{"compound": "lawrencite (FeCl₂)", "method": "PBE0", "remark": "in its own antiferromagnetic order", "magnetization M [μB per atom]": 0.0, "experiment": "saturation moment per atom 1.467 μB (single crystal, in a saturating field, 4.2 K, saturation magnetisation above the metamagnetic transition)"}
{"compound": "rock-salt LiBr", "method": "r²SCANh", "remark": "of the electrons alone, at long wavelengths", "refractive index n": 1.78, "birefringence": 0.000, "experiment": "refractive index 1.784 (NaCl type, at 589 nm, 291 K)"}
{"compound": "diopside (MgCaSi₂O₆)", "method": "r²SCAN, Reuss's bound, as under hydrostatic pressure", "incompressibility [GPa]": 112, "experiment": "bulk modulus 116.4 GPa (ultrasonic interferometry)"}
{"compound": "YAP (AlYO₃)", "method": "vdW-DF3-opt2", "ΔE_f [eV atom⁻¹]": -3.6, "experiment": "formation enthalpy -1813.4 kJ/mol, or -3.7589 eV/atom (perovskite, 298 K)"}